Simulation summary

Q: What does DFT-r2SCAN give for SrMnO4 (P21/c)?
A: The shear modulus is 28 GPa and the Young's modulus is 72 GPa.

Q: What does DFT-r2SCAN give for the (10-14) surface plane of GaSc2Te (#194)?
A: The surface energy is 1.06 J/m².

Task: estimate the r²SCAN+rVV10 result for KBa2As (Cmcm).
Answer: net magnetic moment 0.00 μB per atom

Task: estimate the DFT-r2SCAN result for BeZnTe2 (#26).
Answer: bulk modulus 54 GPa

Task: estimate the DFT-r2SCAN result for the (0001) surface plane of Sc2AuLi2O4Cl (#166).
Answer: surface energy 0.57 J/m²

Q: What does DFT-r2SCAN give for the (12-32) surface plane of GaMo5 (#164)?
A: The work function is 4.18 eV.

Q: What does DFT-r2SCAN give for the (110) surface plane of TaHfBa2O6 (#225)?
A: The surface energy is 1.46 J/m².

Q: What does DFT-r2SCAN give for Ge2MoN4 (P63/mmc)?
A: The bulk modulus is 101 GPa.

Q: What does DFT-r2SCAN give for In3As5O12 (#217)?
A: The bulk modulus is 79 GPa.

Q: What does DFT-r2SCAN give for the (311) surface plane of cadmium selenochromite spinel (remark: may be polar)?
A: The surface energy is 0.70 J/m².

Q: What does r²SCAN+rVV10 give for InCd2MgLiS5 (#6)?
A: The density is 3.74 g/cm³, the energy above competing phases is 100 meV/atom and the cohesive energy is 3.42 eV/atom.

Q: What does DFT-r2SCAN give for the (121) surface plane of ordered In1.5Al0.5O3 (#62)?
A: The surface energy is 1.22 J/m².

Q: What does r²SCAN+rVV10 give for MoCd30NaTe24Se8 (#35)?
A: The net magnetic moment is 0.00 μB per atom.

Task: estimate the r²SCAN+rVV10, against HSE06's band edges result for the Al_Si defect in SnZn2SiN4 (#7).
Answer: Al's acceptor level above the valence-band top 0.45 eV and defect's deepest level, from the nearer band edge 0.45 eV

Q: What does DFT-r2SCAN give for Al12Zr (#148)?
A: The density is 3.20 g/cm³, the energy above competing phases is 76 meV/atom, the cohesive energy is 3.84 eV/atom and the states at Fermi level is 0.44 per eV per atom.

Task: estimate the DFT-r2SCAN result for Ga6Ti18KC9O6 (#162).
Answer: density 4.72 g/cm³, energy above competing phases 51 meV/atom, cohesive energy 6.10 eV/atom and states at Fermi level 0.51 per eV per atom

Task: estimate the DFT-r2SCAN result for TiLuGd2O5N (#36).
Answer: theoretical band gap 3.30 eV

Task: estimate the r²SCAN+rVV10 result for W2TaNaN4 (#166).
Answer: density 12.40 g/cm³, energy above competing phases 28 meV/atom, cohesive energy 6.50 eV/atom and states at Fermi level 0.17 per eV per atom

Task: estimate the DFT-r2SCAN result for Sc3Cs2O2N2 (#11).
Answer: volume 31.2 Å³ per atom

Task: estimate the r²SCAN+rVV10 result for Fe2TeO6 (iron(III) tellurate) (#136).
Answer: largest atomic moment 3.89 μB, magnetisation 0.00 T and lead of parallel spins over the best other order -133 meV per magnetic atom
In the lab, it shows an ordered moment of 4.19 μB (powder, for Fe, 4.2 K, neutron diffraction).

Q: What does DFT-r2SCAN give for Zr2TiN3 (Immm)?
A: The density is 6.68 g/cm³, the energy above competing phases is 64 meV/atom, the cohesive energy is 6.95 eV/atom and the states at Fermi level is 0.38 per eV per atom.

Q: What does DFT-PBEsol give for MoLaN3 (#161)?
A: The volume is 12.7 Å³ per atom.

Task: estimate the DFT-r2SCAN result for HgPt8BaSi8 (#1).
Answer: volume 18.1 Å³ per atom

Task: estimate the DFT-HSE06 result for YCaSrKTe4 (#74).
Answer: theoretical band gap 2.15 eV

Task: estimate the DFT-r2SCAN result for AlAu3Pt5 (#12).
Answer: net magnetic moment 0.00 μB per atom

Task: estimate the r²SCAN+rVV10 result for Zr2Ba3S7 (#62).
Answer: shear modulus 26 GPa and Young's modulus 68 GPa
When Zr2Ba3S7 (P42/mnm) is measured, the Young's modulus is 69 GPa (nanoindentation of a single crystal).

Q: What does r²SCAN+rVV10 give for CsSe3S3 (#2)?
A: The formation energy is -0.32 eV per atom.

Q: What does DFT-r2SCAN give for Ga2SiO5 (#58)?
A: The mean electron effective mass is 0.37 electron masses.

Q: What does r²SCAN+rVV10 give for the (0001) surface of Ba2MnPd2 (P-3m1)?
A: The work function is 2.59 eV.

Task: estimate the DFT-r2SCAN result for the (110) surface plane of ordered Sn0.75Ge0.25O2 (#15).
Answer: surface energy 1.42 J/m²

Task: estimate the r²SCAN+D4 result for GeSe (germanium monoselenide) (#166).
Answer: barrier to sliding 1.24 meV/Å²

Task: estimate the r²SCAN+rVV10 result for ZnMgP2Se6 (#4).
Answer: shear modulus 18 GPa and Young's modulus 44 GPa